## UZn₂P₂O₁₀ [C2/m, #12]
DFT (r2SCAN) results
V/N: 12.8 Å^3/atom

## hafnium nickel germanide (HfNiGe) [Pnma, no. 62]
DFT-PBEsol results
V/N: 14.9 Å^3/atom

## Ba$_{2}$Si$_{3}$O$_{8}$ [P2$_{1}$, no. 4]
DFT-PBEsol results
V/N: 15.5 Å^3/atom
experimental value: volume = 15.67 Å³/atom (diffraction)

## NbHf$_{3}$CN$_{3}$ [Amm2, no. 38], biaxial ε$_{∥}$ = -1.5%, (001) plane
DFT-PBEsol results
V/N: 11.1 Å^3/atom

## Zr-Ta-Mo compound ZrTaMo$_{6}$ [Amm2, no. 38]
DFT-PBEsol results
V/N: 16.1 Å^3/atom

## Sc-Ru-Zn compound Sc$_{3}$Ru$_{2}$Zn$_{4}$ [C2/m, no. 12]
PET-OMat-S (machine-learned potential) results
V/N: 17.2 Å^3/atom

## Ag-In compound Ag$_{4}$In$_{3}$ [I4/mmm, no. 139]
DFT (r2SCAN) results
V/N: 20.1 Å^3/atom

## scandium oxide (Sc$_{2}$O$_{3}$) [R$\bar{3}$c, no. 167]
rigid-ion Morse (force field) results
V/N: 11.7 Å^3/atom
experimental value: Sc2O3 (Ia-3): volume = 11.96 Å³/atom (diffraction)

## hafnium tantalum silicide (Hf$_{2}$Ta$_{3}$Si$_{4}$) [P2$_{1}$/c, no. 14]
DFT (r2SCAN) results
V/N: 16.2 Å^3/atom

## Pt-Ir-Co compound Pt$_{3}$Ir$_{2}$Co$_{5}$ [P3m1, no. 156], biaxial ε$_{∥}$ = +2.25%, (0001) plane
PET-OMat-S (machine-learned potential) results
V/N: 13.7 Å^3/atom

## ordered In$_{0.6}$Al$_{0.4}$As$_{0.4}$Sb$_{0.6}$ [Cm, no. 8], biaxial ε$_{∥}$ = -2%, (001) plane
hybrid DFT (HSE06) results
V/N: 29.2 Å^3/atom

## U-Sn compound USn [R$\bar{3}$m, no. 166], uniaxial strain ∥ [0001]: +0.8%
hybrid DFT (HSE06) results
remark: doubtful: it relaxed to a cell whose proportions differ from the given one's by over 8%
V/N: 25.9 Å^3/atom